Within r²SCAN, Suzuki phase Li$_{6}$MgBr$_{8}$ is found to have a magnetic moment of 0.0 μB/atom. Within r²SCAN, the (10-14) surface of rhombohedral ordered Hf$_{0.5}$Ti$_{0.5}$C in R-3m is found to have a surface energy γ of 1.8 J/m^2. tetragonal K$_{2}$In$_{2}$BiSb in P4/nmm was studied in r2SCAN+rVV10, where its calculated bandgap energy equals 0.0 eV. Within DD-r2SCANH, orthorhombic Cs$_{2}$SmReN$_{4}$ in Pmn2$_{1}$ (remark: 4f levels left out) is found to have a minimum direct energy gap less the fundamental gap with the dielectric-dependent hybrid DD-r²SCANH of 0.01 eV. Within r2SCAN, from the optical spectrum, tetragonal ordered Hf$_{0.5}$Zr$_{0.5}$N in P4/mmm (wavelength: 633, thickness: 10) is found to have a Drude plasma frequency of 9.07 eV. Within r²SCAN, the (110) surface of Pt5Si3 in Pbam (remark: perhaps lowered by a distortion) is found to have a surface energy γ of 1.3 J/m^2. tetragonal ZnGa$_{2}$SnP$_{4}$ in I-42m was studied in HSE06+D3, where its calculated bandgap energy equals 2.0 eV. When GeSe (Pnma) is measured, the smallest direct gap is 1.15 eV (single crystal, room-temperature absorption) and the band gap is 1.2 eV (optical). GeSe in Pbam was studied in HSE06, where its calculated smallest direct gap equals 0.79 eV and its calculated E$_{g}$^SOC equals 0.69 eV. orthorhombic ScMo$_{2}$C$_{2}$H in Imm2 (spin-orbit: if heavy) was studied in linear response in r2SCAN, where its electron-phonon coupling constant λ equals 0.78. Experiment gives AgAlSe2 (I-42d) a band gap of 2.55 eV. cubic silver aluminum selenide in P2$_{1}$3 was studied in HSE06, where its calculated bandgap energy equals 1.4 eV. K2WO3(TeO3) in P213 was studied in HSE06, where its magnetic moment equals 0.0 μB/atom. Within HSE06, tetragonal Cu$_{4}$Al$_{4}$Si$_{7}$P$_{12}$Se$_{4}$ in P-4 is found to have an atomic volume of 19 Å³ per atom. tetragonal Li$_{12}$Ca$_{2}$La$_{2}$Te$_{3}$ in P4/nmm was studied in r2SCAN, for the best-conducting or the mean polarisation, where its E$_{pl}$ of the lowest plasmon mode (best-conducting or average polarization) equals 2.80 eV. Within PBE0, LuCdF5 in C2/c is found to have a clamped-ion dielectric permittivity ε(∞) of 2.09, a lowest Γ-point optical vibrational wavenumber of -30 cm⁻¹ and a maximum zone-center phonon frequency with LO-TO splitting of 578 cm⁻¹. In experiments on Bi2O3 (phase not stated), the band gap is 2.8 eV (n-type). monoclinic bismuth oxide in C2/c was studied in r2SCANh, where its calculated bandgap energy equals 3.4 eV. cubic Tl$_{3}$TaTe$_{4}$ in I-43m was studied in HSE06, where its calculated smallest direct gap equals 2.00 eV and its calculated E$_{g}$^SOC equals 1.62 eV.